First-principles data

According to r2SCAN, marcasite FeS2 [Pnnm] (+1.6% uniaxial strain along [001]) (remark: doubtful) has an electron effective mass of 0.98 m₀.
According to PBEsol, NbTaK₂O₆ [#225] has a mean atomic volume of 12.6 Å³/atom.
At the MEAM (force field) level, Fe₃Mn₂ [#69] (remark: without LO-TO splitting) shows an ω_max(Γ) of 265 cm-1.
According to LDA, Cd₅S₃Se₂ [#119] has a VRH shear modulus G of 17.48 GPa, an isotropic Young's modulus in the Voigt–Reuss–Hill (VRH) scheme of 47.87 GPa, an elastic tensor component C11 of 90.63 GPa, an elastic tensor component C12 of 38.65 GPa and an elastic tensor component C13 of 54.20 GPa.
At the rigid-ion Morse (force field) level, rock-salt ZnO [Fm-3m] shows a VRH shear modulus G of 114.2 GPa, an isotropic Young's modulus in the Voigt–Reuss–Hill (VRH) scheme of 285.7 GPa, an elastic tensor component C11 of 326.5 GPa, an elastic tensor component C12 of 123.6 GPa and an elastic tensor component C44 of 123.6 GPa. Experiment gives ZnO (P63mc) a shear modulus of 45.6 GPa (ceramic, pore-free) and a Young's modulus of 123.6 GPa (single crystal, 298 K).
According to PBEsol, InScO₃ [#155] (biaxial ε_∥ = +2%, (0001) plane) has a mean atomic volume of 12.4 Å³/atom.
At the r2SCAN level, Li₃CsS₂ [#164] (biaxial ε_∥ = -1%, (0001) plane) shows a harmonic average of the effective mass of holes over crystal directions of 2.474 m₀.
At the SevenNet-l3i5 (machine-learned potential) level, ZnPdPtCo [#25] shows a bulk elastic modulus of 138 GPa.
At the PBE level, Ti₂CaBaO₆ [#123] shows an electron effective mass of 0.59 m₀.
According to PBE, Ba2LaCu2TlO7 [Pmm2] has a mean atomic volume of 15.5 Å³/atom.
At the r2SCAN level, ZrBaO₂Se [#123] (external pressure of 2.5 GPa) shows a computed smallest direct gap of 2.425 eV.
According to vdW-DF-C09, In₄Te₂SeS [#156] (biaxial ε_∥ = -0.75%, (0001) plane) has a mean atomic volume of 31.2 Å³/atom.
According to SevenNet-0+D3(BJ) (machine-learned potential), As5P3O12 [P1] (remark: doubtful: it relaxed to a cell whose proportions differ from the given one's by over 8%) has a VRH shear modulus G of 7.72 GPa, an isotropic Young's modulus in the Voigt–Reuss–Hill (VRH) scheme of 19.53 GPa and a Poisson's ratio (Voigt–Reuss–Hill average) of 0.265.
At the PBEsol level, HCrO2 [Pm] (+2.4% uniaxial strain along [001], other dimensions held) shows a total magnetic moment per atom of 0.00 μB per atom.
At the PET-OMat-S (machine-learned potential) level, Na₃BN₂ [#14] (biaxial ε_∥ = +1.6%, (100) plane) shows a mean atomic volume of 14.4 Å³/atom. In the lab, unstrained Na3BN2 (P21/c) shows a volume of 13.87 Å³/atom (diffraction).
According to r2SCAN, ZnS [P63mc] (started as P63mc (form 1)) has a lattice parameter along the a axis of 3.810 Å, a unit-cell parameter c of 62.20 Å, a volumetric mass density of 4.139 g/cm^3, a ⟨d_NN⟩ of 2.333 Å and a closest interatomic contact involving zinc of 2.332 Å. When ZnS (wurtzite, P63mc) is measured, the density is 4.09 g/cm³ (natural mineral).
According to PBEsol, Si3Sb4 [P63/m] has a lattice parameter along the a axis of 10.82 Å, a unit-cell parameter c of 4.331 Å, a volumetric mass density of 4.321 g/cm^3, a ⟨d_NN⟩ of 2.619 Å and a closest interatomic contact involving silicon of 2.602 Å.
At the revPBE level, NiCuAl3 [P-3m1] (remark: doubtful: it includes the strain energy of another functional's geometry) shows a formation energy from the elements of -0.41 eV atom⁻¹.
According to PBEsol, Cu2Sc2S3Se [C2] (remark: doubtful) has a harmonic average of the effective mass of holes over crystal directions of 1.508 m₀.
At the PET-OMAD-S (machine-learned potential) level, TaSiGe₂ [#156] (remark: without LO-TO splitting) shows an ω_max(Γ) of 367 cm-1.
According to PET-OMAD-S (machine-learned potential), In₂PAs [#160] has a mean atomic volume of 26.8 Å³/atom.
At the PBE+D3(BJ) level, WSnTiSe₆ [#8] shows a DOS near E_F (about ±0.2 eV) of 0.422 states/eV per atom.
At the MACE-MPA-0 (machine-learned potential) level, RuSi [#225] shows a formation energy from the elements of 0.00 eV atom⁻¹. Experimentally, RuSi (phase not stated) has a formation enthalpy of -67 kJ/mol, or -0.347 eV/atom (298 K).
At the LDA (VWN) level, YTaO4 [P-4m2] shows a computed smallest direct gap of 2.773 eV. Experimentally, YTaO4 (C2/c) has an optical gap of 5.0 eV (single crystal, absorption edge from Tauc plots of polarized transmittance).
At the PET-OMat-S (machine-learned potential) level, Nb₂TiZrN₄ [#160] (biaxial ε_∥ = -1%, (0001) plane) shows an energy difference ΔE with respect to the unstrained lattice of 1.938 meV/atom and an average in-plane normal stress (+ tensile, − compressive) of -2.924 GPa.
At the optB88-vdW level, InGa2PAs2 [P3m1] shows a formation energy from the elements of -0.27 eV atom⁻¹.
According to LDA, half-Heusler ZnNiSb (under uniaxial strain of +0.5% in the [111] direction) has a DOS near E_F (about ±0.2 eV) of 0.373 states/eV per atom and an avg. Fermi velocity v_F of 8.476 10⁵ m/s.
According to SevenNet-l3i5 (machine-learned potential), Ti₄CAs [#119] has a mean atomic volume of 15.8 Å³/atom.
At the r2SCAN level, proustite Ag₃AsS₃ shows a lattice parameter along the a axis of 10.71 Å, a unit-cell parameter c of 9.152 Å, a volumetric mass density of 5.416 g/cm^3, a ⟨d_NN⟩ of 2.349 Å, a shortest center-to-vertex distance in the Ag coordination polyhedron of 2.434 Å and a longest center-to-vertex distance in the Ag coordination polyhedron of 2.442 Å. Experimentally, it has a = 10.8, c = 8.69 Å (proustite) and a density of 5.57 g/cm³ (proustite, pure).
At the PET-OMat-S (machine-learned potential) level, Al₃Cu₂Ag [#10] shows a mean atomic volume of 14.6 Å³/atom.
At the PBEsol level, Ni₂PdPt [#160] shows a DOS near E_F (about ±0.2 eV) of 1.541 states/eV per atom, an avg. Fermi velocity v_F of 2.755 10⁵ m/s, a spin polarisation of the electronic states near the Fermi level of -63.50 % and a largest atomic spin magnetic moment of 0.776 μB.
At the PBE+D3(BJ) level, AlNbAs2Cl2 [P2/m] (at 4 GPa) shows a mean atomic volume of 18.5 Å³/atom.